Relaxed structures from a DFT study of Ba on B's site in BAs (F-43m)

They can include metastable forms and reference structures, such as a clean host or a free molecule. Learned potentials proposed many of the starting structures, and made any amorphous part.

A periodic cell (As27B26Ba, charge -1), relaxed in r2SCAN with forces of up to 0.11 eV/Å left:
54
Lattice="-7.1767 0 7.1767 0 7.1767 7.1767 -7.1767 7.1767 0" pbc="T T T"
Ba -7.184 7.192 0.871
As -3.587 3.59 3.529
As -5.977 5.979 3.573
As -8.375 8.379 3.577
B -4.776 4.778 4.748
B -2.398 2.404 4.75
B -7.176 7.178 4.775
As -5.996 3.575 5.909
As -3.574 5.998 5.909
As -10.777 8.361 5.91
As -8.354 10.784 5.912
As -8.379 5.975 5.956
As -5.973 8.381 5.956
B -4.785 2.397 7.026
B -2.392 4.785 7.026
B -7.162 4.777 7.138
B -9.578 7.192 7.139
B -4.773 7.166 7.139
B -7.187 9.581 7.139
As -8.359 3.573 8.318
As -10.782 5.995 8.319
As -5.974 5.977 8.335
As -8.377 8.38 8.335
As -3.567 8.362 8.319
As -10.764 10.768 8.285
As -5.989 10.785 8.318
As -12.55 8.985 8.845
As -8.978 12.549 8.844
B -9.567 4.786 9.512
B -4.791 4.795 9.546
B -7.175 7.179 9.522
B -9.559 9.564 9.545
B -4.781 9.571 9.511
B -7.183 2.468 9.618
B -11.896 7.17 9.612
B -2.458 7.186 9.616
B -7.166 11.893 9.613
As -8.373 5.98 10.709
As -5.975 8.377 10.709
As -10.712 8.364 10.774
As -8.358 10.713 10.775
As -13.169 10.825 10.779
As -10.817 13.171 10.778
B -7.166 4.8 11.916
B -9.562 7.187 11.905
B -4.792 7.17 11.91
B -7.183 9.561 11.91
B -11.951 9.582 11.954
B -9.577 11.951 11.954
As -8.398 8.393 12.998
As -13.133 13.147 13.014
As -10.764 10.766 13.152
B -9.548 9.552 14.27
B -11.977 11.981 14.272

A periodic cell (As27B26Ba, charge +1), relaxed in r2SCAN with forces of up to 0.51 eV/Å left:
54
Lattice="-7.1767 0 7.1767 0 7.1767 7.1767 -7.1767 7.1767 0" pbc="T T T"
Ba -7.208 7.185 0.866
As -3.598 3.58 3.514
As -6.009 5.995 3.532
As -8.364 8.347 3.541
B -2.394 2.38 4.706
B -4.803 4.782 4.702
B -7.184 7.169 4.763
B -4.783 9.571 4.79
As -5.999 3.608 5.904
As -3.633 5.983 5.899
As -10.74 8.355 5.901
As -8.373 10.729 5.905
As -8.378 5.974 5.954
As -5.99 8.365 5.952
B -4.756 2.417 6.981
B -2.441 4.745 6.98
B -7.17 4.783 7.144
B -9.571 7.182 7.144
B -4.8 7.156 7.143
B -7.199 9.554 7.143
As -8.367 3.575 8.31
As -10.777 5.985 8.312
As -5.991 5.976 8.347
As -3.593 8.349 8.312
As -8.378 8.362 8.347
As -6.001 10.76 8.31
As -10.772 10.757 8.453
As -12.605 8.929 8.677
As -8.944 12.581 8.679
B -9.576 4.776 9.512
B -7.186 7.168 9.541
B -4.794 9.558 9.513
B -7.149 2.484 9.591
B -4.836 4.817 9.607
B -2.495 7.133 9.591
B -11.882 7.203 9.581
B -9.534 9.52 9.606
B -7.218 11.86 9.582
As -8.389 5.965 10.713
As -5.982 8.369 10.714
As -10.723 8.348 10.812
As -8.359 10.704 10.815
As -13.184 10.815 10.821
As -10.828 13.165 10.817
B -7.201 4.804 11.934
B -9.562 7.152 11.919
B -4.812 7.182 11.926
B -7.169 9.537 11.927
B -9.583 11.945 11.967
As -8.41 8.381 13.01
As -13.142 13.136 13.027
As -10.77 10.758 13.163
B -9.556 9.536 14.279
B -11.988 11.974 14.282

A periodic cell (As27B26Ba, charge +3), relaxed in r2SCAN with forces of up to 0.53 eV/Å left:
54
Lattice="-7.1767 0 7.1767 0 7.1767 7.1767 -7.1767 7.1767 0" pbc="T T T"
B -4.812 4.813 0.011
Ba -0.343 0.383 0.449
B -7.095 4.734 2.385
B -4.736 7.092 2.384
As -3.566 3.565 3.565
As -5.973 5.971 3.585
As -8.338 8.337 3.57
B -7.09 2.371 4.744
B -2.378 7.085 4.742
B -9.588 4.795 4.793
B -4.759 4.756 4.76
B -7.159 7.16 4.775
B -9.547 9.55 4.752
As -10.727 8.343 5.944
As -8.343 10.729 5.947
As -5.972 3.586 5.971
As -8.36 5.973 5.963
As -3.592 5.971 5.973
As -5.973 8.362 5.963
B -4.73 2.383 7.089
B -2.381 4.735 7.09
B -7.163 4.784 7.155
B -9.549 7.165 7.159
B -4.787 7.163 7.156
B -7.164 9.55 7.16
As -8.342 3.588 8.341
As -10.729 5.958 8.342
As -3.591 8.342 8.34
As -8.354 8.355 8.343
As -5.959 10.731 8.343
As -5.975 5.973 8.352
As -10.76 10.76 8.393
As -12.63 8.758 8.75
As -8.762 12.635 8.749
B -7.168 7.167 9.541
B -9.538 9.537 9.541
B -9.555 4.758 9.554
B -4.802 4.8 9.576
B -14.312 9.608 9.596
B -4.759 9.555 9.554
B -9.605 14.319 9.592
As -8.344 5.953 10.719
As -5.953 8.344 10.718
As -10.752 8.395 10.762
As -8.396 10.749 10.766
As -13.165 10.812 10.802
As -10.812 13.161 10.798
B -7.177 4.793 11.958
B -4.786 7.181 11.951
B -11.971 9.587 11.968
As -8.765 8.755 12.657
As -13.089 13.098 13.056
As -10.816 10.814 13.172
B -9.617 9.615 14.326

A periodic cell (As27B26Ba, charge +3, atomic moments summing to 1.2 μB), relaxed in r2SCAN with forces of up to 0.16 eV/Å left:
54
Lattice="-7.1767 0 7.1767 0 7.1767 7.1767 -7.1767 7.1767 0" pbc="T T T"
B -4.782 4.783 0.003
Ba -7.229 7.234 0.628
As -3.585 3.584 3.536
As -6.01 6.009 3.534
As -8.341 8.343 3.544
B -2.381 2.382 4.712
B -4.793 4.79 4.706
B -4.79 0.05 4.766
B -7.114 2.386 4.759
B -9.569 4.78 4.808
B -0.055 4.792 4.771
B -2.391 7.116 4.754
B -7.173 7.175 4.769
B -4.779 9.572 4.808
As -5.976 3.628 5.936
As -3.634 5.978 5.932
As -10.718 8.368 5.934
As -8.372 10.721 5.936
As -8.363 5.985 5.965
As -5.985 8.365 5.965
B -4.733 2.434 7.022
B -2.441 4.737 7.022
B -7.163 4.796 7.155
B -9.554 7.182 7.157
B -4.795 7.165 7.155
B -7.184 9.555 7.158
As -8.348 3.6 8.335
As -10.75 5.994 8.337
As -3.598 8.349 8.336
As -5.994 10.75 8.337
As -5.982 5.984 8.357
As -8.366 8.366 8.356
As -10.762 10.763 8.456
As -12.615 8.903 8.7
As -8.9 12.617 8.695
B -9.568 4.778 9.538
B -7.174 7.175 9.547
B -4.778 9.568 9.538
B -7.146 2.464 9.584
B -4.82 4.822 9.605
B -2.46 7.148 9.584
B -11.898 7.192 9.571
B -9.527 9.529 9.602
B -7.193 11.896 9.569
As -8.372 5.974 10.717
As -5.973 8.371 10.717
As -10.735 8.369 10.803
As -8.366 10.732 10.806
As -13.157 10.803 10.814
As -10.799 13.157 10.812
As -8.577 8.572 12.872
As -12.981 12.984 12.923
As -10.764 10.766 13.171
B -9.567 9.568 14.352

A periodic cell (As27B26Ba, atomic moments summing to 0.6 μB), relaxed in r2SCAN with forces of up to 0.29 eV/Å left:
54
Lattice="-7.1767 0 7.1767 0 7.1767 7.1767 -7.1767 7.1767 0" pbc="T T T"
Ba -7.174 7.189 0.881
As -3.587 3.591 3.522
As -5.988 5.991 3.556
As -8.363 8.368 3.558
B -2.391 2.397 4.728
B -4.784 4.785 4.727
B -7.175 7.179 4.771
As -5.992 3.596 5.908
As -3.597 5.995 5.906
As -10.754 8.364 5.906
As -8.359 10.763 5.909
As -8.375 5.98 5.954
As -5.976 8.378 5.955
B -4.764 2.413 7.008
B -2.411 4.769 7.009
B -7.162 4.785 7.141
B -9.57 7.191 7.141
B -4.781 7.167 7.141
B -7.189 9.574 7.141
As -8.358 3.58 8.314
As -10.776 5.997 8.316
As -5.977 5.981 8.339
As -8.374 8.377 8.339
As -3.574 8.361 8.316
As -5.993 10.778 8.315
As -10.764 10.767 8.368
As -12.569 8.966 8.77
As -8.96 12.568 8.771
B -9.568 4.787 9.512
B -7.176 7.179 9.529
B -4.783 9.571 9.512
B -7.163 2.479 9.606
B -4.808 4.81 9.576
B -11.884 7.191 9.602
B -2.467 7.166 9.604
B -9.544 9.547 9.575
B -7.188 11.882 9.604
As -8.376 5.979 10.71
As -5.975 8.379 10.71
As -10.711 8.361 10.796
As -8.355 10.711 10.799
As -13.173 10.825 10.8
As -10.817 13.174 10.797
B -7.18 4.807 11.923
B -9.556 7.174 11.915
B -4.796 7.184 11.916
B -7.17 9.552 11.921
B -11.952 9.582 11.96
B -9.576 11.953 11.96
As -8.396 8.389 13.009
As -13.132 13.148 13.014
As -10.764 10.767 13.159
B -9.546 9.549 14.276
B -11.98 11.985 14.276

A periodic cell (As27B26Ba, charge +2, atomic moments summing to 0.6 μB), relaxed in r2SCAN with forces of up to 0.29 eV/Å left:
54
Lattice="-7.1767 0 7.1767 0 7.1767 7.1767 -7.1767 7.1767 0" pbc="T T T"
Ba -7.4 7.409 0.686
As -3.576 3.575 3.533
As -6.004 6.002 3.518
As -8.347 8.347 3.565
B -7.105 2.385 4.739
B -2.379 2.381 4.73
B -4.788 4.784 4.7
B -2.392 7.104 4.734
B -9.566 4.777 4.8
B -7.165 7.166 4.767
B -4.777 9.57 4.8
As -5.968 3.617 5.932
As -3.623 5.969 5.928
As -10.725 8.351 5.924
As -8.353 10.729 5.926
As -8.359 5.978 5.963
As -5.978 8.361 5.962
B -4.731 2.414 7.018
B -2.423 4.732 7.016
B -7.155 4.787 7.153
B -9.551 7.176 7.155
B -4.787 7.158 7.153
B -7.176 9.552 7.155
As -8.338 3.588 8.338
As -10.749 5.974 8.324
As -3.587 8.339 8.338
As -5.973 10.75 8.323
As -5.973 5.974 8.358
As -8.357 8.358 8.35
As -10.753 10.753 8.447
As -12.596 8.884 8.699
As -8.884 12.593 8.695
B -9.558 4.774 9.535
B -11.899 7.168 9.548
B -7.168 7.168 9.547
B -4.775 9.558 9.534
B -7.171 11.895 9.547
B -4.81 4.811 9.609
B -9.519 9.52 9.59
B -14.3 9.652 9.618
B -9.646 14.303 9.614
As -8.351 5.956 10.723
As -5.954 8.351 10.723
As -10.74 8.361 10.785
As -8.357 10.737 10.788
As -13.162 10.821 10.833
As -10.815 13.161 10.83
B -7.175 4.803 11.963
B -4.795 7.175 11.956
As -8.611 8.603 12.808
As -13.118 13.129 13.079
As -10.777 10.778 13.165
B -9.577 9.577 14.327
B -11.971 11.973 14.322

A periodic cell (As27B26Ba, charge +2, atomic moments summing to 0.6 μB), relaxed in r2SCAN with forces of up to 0.24 eV/Å left:
54
Lattice="-7.1767 0 7.1767 0 7.1767 7.1767 -7.1767 7.1767 0" pbc="T T T"
Ba -7.178 7.185 0.801
As -3.587 3.591 3.521
As -6.002 6.006 3.541
As -8.349 8.352 3.542
B -2.385 2.39 4.708
B -4.789 4.791 4.707
B -9.574 4.78 4.8
B -7.175 7.179 4.767
As -5.981 3.624 5.92
As -3.625 5.988 5.916
As -10.727 8.37 5.915
As -8.369 10.735 5.919
As -8.368 5.986 5.959
As -5.983 8.373 5.959
B -4.741 2.43 7.006
B -2.433 4.75 7.006
B -7.163 4.795 7.149
B -9.559 7.19 7.148
B -4.792 7.168 7.148
B -7.188 9.563 7.148
As -8.353 3.592 8.321
As -10.763 6 8.321
As -5.982 5.987 8.35
As -8.368 8.371 8.349
As -3.588 8.357 8.322
As -5.997 10.766 8.319
As -10.764 10.767 8.459
As -12.601 8.929 8.702
As -8.926 12.604 8.701
B -9.57 4.784 9.518
B -7.176 7.179 9.54
B -4.781 9.574 9.518
B -7.147 2.478 9.584
B -4.826 4.828 9.606
B -11.879 7.205 9.583
B -2.471 7.152 9.584
B -9.524 9.53 9.605
B -7.203 11.88 9.582
As -8.38 5.974 10.707
As -5.97 8.383 10.707
As -10.717 8.366 10.812
As -8.358 10.719 10.815
As -13.17 10.817 10.815
As -10.811 13.17 10.813
B -7.214 4.803 11.929
B -9.557 7.138 11.922
B -4.795 7.217 11.923
B -7.135 9.556 11.928
B -11.953 9.58 11.976
As -8.457 8.454 12.951
As -13.078 13.088 12.959
As -10.764 10.769 13.172
B -9.549 9.552 14.313
B -11.98 11.985 14.312

A periodic cell (As64B63Ba, charge -1), relaxed in r2SCAN:
128
Lattice="-9.5689 0 9.5689 0 9.5689 9.5689 -9.5689 9.5689 0" pbc="T T T"
Ba -9.513 9.513 0.818
B -2.472 0.01 2.475
B -0.009 2.473 2.475
B -9.568 7.09 2.489
B -7.088 9.568 2.489
As -3.588 3.589 3.584
As -5.982 5.982 3.586
As -8.366 8.367 3.627
As -10.769 10.769 3.615
B -4.814 0.01 4.812
B -2.4 2.4 4.793
B -9.562 4.751 4.82
B -4.785 4.785 4.781
B -0.01 4.814 4.812
B -11.974 7.168 4.814
B -7.168 7.168 4.801
B -9.57 9.57 4.81
B -4.75 9.563 4.822
B -7.168 11.974 4.814
As -5.983 3.588 5.975
As -8.373 5.972 5.988
As -3.588 5.983 5.975
As -10.772 8.368 5.996
As -5.971 8.373 5.988
As -13.164 10.767 5.983
As -8.368 10.772 5.997
As -10.767 13.165 5.983
B -4.782 2.393 7.172
B -11.961 4.778 7.186
B -7.178 4.786 7.176
B -2.392 4.783 7.173
B -14.362 7.18 7.184
B -9.568 7.173 7.183
B -4.785 7.178 7.177
B -11.966 9.572 7.182
B -7.173 9.568 7.184
B -9.572 11.967 7.183
B -4.777 11.961 7.186
B -7.179 14.363 7.184
As -8.381 3.583 8.357
As -10.764 5.976 8.379
As -5.979 5.98 8.364
As -13.163 8.376 8.378
As -8.371 8.371 8.375
As -3.582 8.382 8.357
As -15.553 10.758 8.352
As -10.768 10.768 8.374
As -5.975 10.765 8.379
As -13.158 13.159 8.361
As -8.375 13.164 8.378
As -10.756 15.555 8.352
B -7.117 2.449 9.512
B -4.784 4.785 9.528
B -2.45 7.117 9.512
B -14.356 4.787 9.567
B -9.562 4.781 9.57
B -11.963 7.178 9.571
B -7.175 7.175 9.565
B -14.358 9.58 9.568
B -9.57 9.57 9.57
B -4.78 9.562 9.571
B -11.964 11.964 9.563
B -7.177 11.963 9.571
B -9.579 14.359 9.568
As -15.497 13.209 10.73
As -13.209 15.497 10.73
As -10.762 3.581 10.756
As -13.16 5.982 10.766
As -8.369 5.984 10.764
As -15.559 8.383 10.756
As -10.767 8.373 10.767
As -5.984 8.369 10.764
As -13.154 10.771 10.764
As -8.373 10.767 10.766
As -3.58 10.763 10.756
As -10.77 13.155 10.764
As -5.981 13.161 10.766
As -8.383 15.56 10.755
As -17.335 11.376 11.324
As -11.377 17.335 11.325
B -11.958 4.783 11.956
B -7.169 4.803 11.961
B -14.36 7.183 11.957
B -9.569 7.176 11.959
B -4.803 7.169 11.961
B -11.963 9.571 11.959
B -7.177 9.569 11.958
B -14.334 11.97 11.964
B -9.571 11.963 11.959
B -4.782 11.958 11.956
B -11.97 14.334 11.963
B -7.183 14.361 11.956
As -10.766 5.981 13.157
As -13.159 8.376 13.158
As -8.373 8.373 13.154
As -15.477 10.763 13.232
As -10.766 10.767 13.155
As -5.981 10.766 13.156
As -17.949 13.226 13.224
As -13.152 13.152 13.163
As -8.375 13.16 13.157
As -10.763 15.477 13.231
As -15.554 15.555 13.159
As -13.226 17.95 13.223
B -11.962 7.178 14.34
B -9.569 9.57 14.345
B -7.178 11.963 14.339
B -7.178 7.178 14.353
B -11.959 11.96 14.36
B -14.354 14.354 14.358
As -10.769 8.373 15.536
As -8.372 10.77 15.535
As -10.759 13.157 15.55
As -17.948 15.543 15.536
As -15.542 17.949 15.536
As -13.155 10.759 15.55
As -15.545 13.164 15.571
As -13.163 15.546 15.57
B -9.559 7.147 16.687
B -11.978 9.584 16.71
B -7.145 9.56 16.687
B -9.583 11.98 16.709
As -10.829 10.831 17.819
As -17.856 17.858 17.756
As -13.166 13.167 17.957
As -15.544 15.545 17.956
B -11.969 11.97 19.101
B -16.745 16.746 19.094

A periodic cell (As64B63Ba, charge +1), relaxed in r2SCAN with forces of up to 0.11 eV/Å left:
128
Lattice="-9.5689 0 9.5689 0 9.5689 9.5689 -9.5689 9.5689 0" pbc="T T T"
B -4.784 4.783 0.011
Ba -9.58 9.583 0.816
B -4.78 2.385 2.396
B -7.183 4.787 2.398
B -2.386 4.779 2.396
B -4.788 7.182 2.397
As -3.585 3.584 3.586
As -5.982 5.982 3.586
As -8.385 8.386 3.622
As -10.75 10.752 3.621
B -4.812 0.011 4.82
B -7.173 2.394 4.778
B -2.393 2.395 4.788
B -9.557 4.758 4.818
B -4.784 4.783 4.78
B -0.011 4.812 4.82
B -11.976 7.161 4.836
B -7.173 7.174 4.788
B -2.395 7.173 4.779
B -9.569 9.569 4.828
B -4.759 9.557 4.816
B -7.16 11.976 4.835
As -5.979 3.589 5.975
As -8.377 5.985 5.985
As -3.59 5.978 5.975
As -10.771 8.367 6.011
As -5.984 8.376 5.986
As -13.153 10.762 5.985
As -8.367 10.771 6.01
As -10.763 13.155 5.987
B -4.779 2.394 7.168
B -11.958 4.775 7.203
B -7.174 4.792 7.166
B -2.397 4.777 7.17
B -14.364 7.18 7.205
B -9.565 7.175 7.194
B -4.794 7.171 7.168
B -11.964 9.573 7.194
B -7.175 9.565 7.193
B -9.573 11.964 7.193
B -4.775 11.957 7.202
B -7.181 14.364 7.203
As -8.376 3.607 8.359
As -10.764 5.981 8.388
As -5.987 5.984 8.365
As -13.157 8.374 8.389
As -8.372 8.372 8.387
As -3.609 8.376 8.357
As -15.533 10.762 8.36
As -10.766 10.766 8.386
As -5.981 10.763 8.387
As -13.155 13.15 8.366
As -8.374 13.156 8.388
As -10.762 15.531 8.359
B -7.077 2.494 9.504
B -4.786 4.784 9.529
B -2.495 7.076 9.502
B -9.556 4.791 9.577
B -11.959 7.179 9.583
B -7.175 7.174 9.576
B -14.348 9.582 9.577
B -9.57 9.569 9.581
B -4.792 9.556 9.577
B -11.964 11.963 9.576
B -7.179 11.958 9.583
B -9.582 14.347 9.576
As -10.748 3.586 10.76
As -13.157 5.979 10.77
As -8.37 5.988 10.777
As -15.549 8.388 10.761
As -10.764 8.373 10.777
As -5.989 8.368 10.777
As -3.587 10.746 10.762
As -13.15 10.767 10.777
As -8.374 10.763 10.777
As -10.768 13.149 10.776
As -15.477 13.228 10.774
As -5.981 13.156 10.771
As -13.229 15.476 10.772
As -8.39 15.547 10.762
As -17.39 11.315 11.194
As -11.317 17.386 11.2
B -9.569 7.178 11.972
B -16.66 9.599 12.042
B -11.959 9.57 11.971
B -7.18 9.567 11.971
B -14.324 11.97 11.984
B -9.571 11.958 11.972
B -19.106 12.052 12.046
B -11.97 14.324 11.983
B -16.735 14.382 11.984
B -14.382 16.736 11.984
B -9.598 16.659 12.045
B -12.05 19.107 12.047
As -10.765 5.979 13.162
As -13.156 8.371 13.161
As -8.374 8.373 13.168
As -15.48 10.781 13.247
As -10.764 10.763 13.168
As -5.981 10.763 13.162
As -13.148 13.148 13.192
As -17.923 13.229 13.25
As -8.373 13.155 13.162
As -10.781 15.479 13.248
As -15.557 15.558 13.192
As -13.228 17.924 13.249
B -9.569 9.568 14.357
B -11.953 11.952 14.376
B -14.353 14.353 14.379
B -16.755 16.754 14.377
As -10.771 8.366 15.539
As -8.366 10.77 15.539
As -13.167 10.756 15.556
As -15.54 13.168 15.595
As -10.759 13.168 15.556
As -17.95 15.543 15.56
As -13.168 15.54 15.595
As -15.541 17.948 15.559
B -9.572 7.155 16.712
B -11.988 9.564 16.705
B -7.154 9.572 16.71
B -9.563 11.989 16.703
As -10.85 10.85 17.77
As -17.864 17.864 17.79
As -13.163 13.161 17.974
As -15.545 15.544 17.976
B -11.957 11.955 19.115
B -16.751 16.749 19.118

A periodic cell (As64B63Ba, atomic moments summing to 0.6 μB), relaxed in r2SCAN:
128
Lattice="-9.5689 0 9.5689 0 9.5689 9.5689 -9.5689 9.5689 0" pbc="T T T"
B -4.786 4.786 0.005
Ba -9.527 9.532 0.82
B -4.782 2.388 2.393
B -7.184 4.79 2.394
B -2.388 4.782 2.393
B -4.79 7.184 2.394
As -3.588 3.588 3.586
As -5.982 5.982 3.587
As -8.375 8.376 3.628
As -10.76 10.762 3.618
B -4.813 0.011 4.816
B -2.398 2.398 4.792
B -9.56 4.752 4.823
B -4.785 4.785 4.783
B -0.01 4.813 4.816
B -11.975 7.165 4.825
B -7.17 7.17 4.798
B -9.57 9.57 4.82
B -4.752 9.56 4.823
B -7.165 11.975 4.825
As -5.982 3.588 5.976
As -8.375 5.978 5.989
As -3.588 5.981 5.977
As -10.772 8.368 6.004
As -5.977 8.375 5.989
As -13.159 10.765 5.985
As -8.368 10.772 6.004
As -10.764 13.16 5.986
B -4.78 2.394 7.171
B -11.96 4.776 7.195
B -7.176 4.788 7.174
B -2.394 4.78 7.172
B -14.363 7.181 7.194
B -9.568 7.174 7.189
B -4.788 7.175 7.175
B -11.966 9.572 7.189
B -7.174 9.567 7.189
B -9.573 11.966 7.189
B -4.776 11.96 7.194
B -7.181 14.364 7.194
As -8.38 3.594 8.359
As -10.765 5.978 8.384
As -5.983 5.983 8.367
As -13.161 8.375 8.384
As -8.372 8.372 8.38
As -3.594 8.381 8.358
As -15.544 10.76 8.357
As -10.768 10.767 8.38
As -5.978 10.765 8.384
As -13.156 13.155 8.365
As -8.375 13.161 8.384
As -10.758 15.544 8.356
B -7.097 2.473 9.511
B -4.785 4.784 9.53
B -2.472 7.097 9.509
B -9.559 4.785 9.574
B -11.961 7.178 9.577
B -7.176 7.175 9.571
B -14.354 9.582 9.573
B -9.57 9.57 9.575
B -4.786 9.559 9.574
B -11.964 11.963 9.571
B -7.179 11.961 9.577
B -9.581 14.353 9.573
As -13.219 15.487 10.749
As -10.756 3.584 10.759
As -13.159 5.982 10.769
As -8.371 5.986 10.771
As -15.555 8.388 10.759
As -10.766 8.374 10.771
As -5.987 8.37 10.771
As -13.153 10.77 10.772
As -8.374 10.765 10.771
As -3.584 10.757 10.759
As -15.487 13.219 10.751
As -10.77 13.153 10.771
As -5.982 13.159 10.769
As -8.387 15.555 10.759
As -17.365 11.346 11.264
As -11.345 17.366 11.264
B -7.169 4.808 11.972
B -9.57 7.178 11.965
B -4.808 7.169 11.972
B -11.961 9.57 11.965
B -7.179 9.569 11.965
B -19.129 12.046 12.046
B -14.33 11.97 11.975
B -9.571 11.961 11.965
B -11.97 14.331 11.974
B -12.045 19.131 12.046
B -16.655 9.584 12.058
B -9.582 16.656 12.058
As -10.766 5.981 13.16
As -13.157 8.374 13.161
As -8.374 8.373 13.16
As -15.475 10.77 13.244
As -10.766 10.765 13.161
As -5.982 10.765 13.159
As -17.939 13.228 13.237
As -13.151 13.152 13.178
As -8.375 13.157 13.16
As -10.77 15.476 13.244
As -15.555 15.556 13.175
As -13.227 17.94 13.236
B -11.963 7.177 14.346
B -7.177 11.963 14.344
B -7.182 7.182 14.364
B -9.569 9.569 14.351
B -11.956 11.956 14.368
B -14.354 14.354 14.369
As -10.77 8.371 15.539
As -8.371 10.77 15.538
As -17.949 15.542 15.547
As -15.541 17.949 15.547
As -13.158 10.758 15.555
As -15.543 13.166 15.583
As -10.758 13.159 15.556
As -13.166 15.543 15.583
B -9.565 7.15 16.698
B -11.98 9.577 16.712
B -7.149 9.566 16.697
B -9.576 11.981 16.711
As -10.832 10.834 17.81
As -17.858 17.861 17.77
As -13.165 13.165 17.967
As -15.545 15.545 17.967
B -11.964 11.964 19.109
B -16.748 16.748 19.106

A periodic cell (As27B26Ba, charge +1), relaxed in r2SCAN with forces of up to 0.13 eV/Å left:
54
Lattice="-7.1767 0 7.1767 0 7.1767 7.1767 -7.1767 7.1767 0" pbc="T T T"
B -2.413 2.439 0.035
B -2.429 0.098 2.423
B -4.785 2.443 2.374
B -7.137 4.798 2.423
As -3.591 3.625 3.581
As -5.982 6.02 3.582
As -8.371 8.401 3.585
B -4.755 0.125 4.744
B -7.104 2.469 4.742
B -2.399 2.429 4.781
B -9.572 4.8 4.818
B -4.781 4.816 4.785
B -7.194 7.191 4.784
B -4.811 9.565 4.778
As -5.967 3.623 5.982
As -8.38 6.003 5.983
As -3.6 6.013 5.992
As -10.765 8.425 5.982
As -5.998 8.384 5.975
As -8.376 10.774 5.991
Ba -0.479 6.615 6.907
B -4.82 2.394 7.179
B -11.945 4.802 7.204
B -7.188 4.802 7.172
B -9.584 7.199 7.169
B -4.804 7.196 7.182
B -7.19 9.579 7.181
B -9.674 11.887 7.226
As -8.373 3.606 8.372
As -10.774 6.012 8.374
As -5.994 5.992 8.365
As -13.141 8.412 8.358
As -8.386 8.384 8.367
As -3.604 8.392 8.358
As -10.857 10.698 8.373
As -6.009 10.804 8.351
As -8.873 12.728 8.949
B -7.189 2.379 9.537
B -11.991 7.205 9.546
B -9.572 4.809 9.567
B -4.83 4.775 9.566
B -7.176 7.203 9.557
B -9.596 9.557 9.57
As -8.367 6.013 10.749
As -10.823 8.367 10.722
As -5.979 8.418 10.718
As -13.192 10.712 10.708
As -8.381 10.765 10.774
As -10.8 13.16 10.781
B -7.144 4.741 11.88
B -9.618 7.238 11.903
As -12.694 12.845 12.718
As -8.664 8.81 12.795
As -10.791 10.762 13.169

A periodic cell (As27B26Ba, charge +1), relaxed in r2SCAN with forces of up to 0.36 eV/Å left:
54
Lattice="-7.1767 0 7.1767 0 7.1767 7.1767 -7.1767 7.1767 0" pbc="T T T"
B -2.409 4.716 2.39
B -4.753 7.044 2.426
B -7.209 9.56 2.453
As -3.614 3.539 3.594
As -5.997 5.951 3.598
As -8.393 8.325 3.592
B -4.799 4.745 4.792
B -0.068 4.694 4.761
B -9.579 4.799 4.789
B -2.429 7.017 4.764
B -7.177 7.164 4.796
B -9.604 9.521 4.799
B -4.814 9.579 4.828
As -5.998 3.585 6.001
As -3.615 5.924 5.998
As -8.378 5.971 5.984
As -10.795 8.323 6.01
As -5.996 8.361 5.991
As -8.412 10.719 5.986
Ba -6.91 0.749 7.003
B -7.186 4.777 7.191
B -9.574 7.154 7.197
B -4.797 7.159 7.176
B -11.875 9.634 7.24
B -7.192 9.551 7.185
B -2.459 9.565 7.193
B -4.801 11.916 7.207
B -9.55 11.957 7.186
As -8.361 3.54 8.357
As -10.759 5.934 8.364
As -5.989 5.974 8.376
As -3.609 8.34 8.382
As -8.383 8.362 8.377
As -5.999 10.744 8.381
As -10.701 10.842 8.379
As -8.416 13.126 8.368
As -12.636 8.759 8.972
B -7.179 11.988 9.535
B -4.792 4.797 9.587
B -7.206 7.148 9.57
B -4.816 9.537 9.582
B -9.542 9.6 9.563
B -9.584 14.316 9.57
As -8.388 5.915 10.729
As -8.363 10.85 10.7
As -6.022 8.338 10.772
As -10.745 8.407 10.798
As -13.181 10.778 10.789
As -10.771 13.17 10.763
B -7.242 9.636 11.867
B -11.989 14.278 11.962
As -8.927 8.725 12.65
As -13.068 12.866 12.982
As -10.785 10.794 13.182

A periodic cell (As27B26Ba, charge +2, net moment 1 μB), relaxed in HSE06 with forces of up to 0.18 eV/Å left:
54
Lattice="-7.1767 0 7.1767 0 7.1767 7.1767 -7.1767 7.1767 0" pbc="T T T"
Ba -7.399 7.407 0.727
As -3.577 3.577 3.53
As -6.006 6.006 3.518
As -8.345 8.345 3.56
B -7.104 2.382 4.745
B -2.378 2.381 4.724
B -4.79 4.785 4.697
B -2.388 7.103 4.739
B -9.569 4.773 4.798
B -7.166 7.168 4.768
B -4.773 9.572 4.799
As -5.969 3.622 5.929
As -3.628 5.97 5.925
As -10.721 8.352 5.92
As -8.353 10.726 5.923
As -8.359 5.975 5.956
As -5.976 8.362 5.955
B -4.728 2.419 7.016
B -2.428 4.73 7.015
B -7.156 4.789 7.153
B -9.55 7.174 7.154
B -4.789 7.159 7.152
B -7.175 9.551 7.154
As -8.338 3.592 8.335
As -10.749 5.975 8.322
As -3.59 8.339 8.336
As -8.354 8.354 8.346
As -5.975 10.75 8.321
As -5.972 5.973 8.355
As -10.753 10.752 8.454
As -12.592 8.893 8.694
As -8.895 12.589 8.692
B -9.559 4.776 9.534
B -11.898 7.174 9.548
B -7.166 7.167 9.549
B -4.776 9.559 9.534
B -7.176 11.895 9.547
B -4.811 4.811 9.611
B -9.516 9.517 9.592
B -14.3 9.652 9.613
B -9.647 14.302 9.61
As -8.351 5.954 10.723
As -5.954 8.351 10.722
As -10.736 8.358 10.786
As -8.354 10.734 10.788
As -13.164 10.818 10.831
As -10.814 13.163 10.828
B -7.174 4.802 11.964
B -4.794 7.175 11.957
As -8.604 8.597 12.819
As -13.125 13.137 13.081
As -10.775 10.777 13.172
B -9.574 9.574 14.333
B -11.974 11.976 14.321
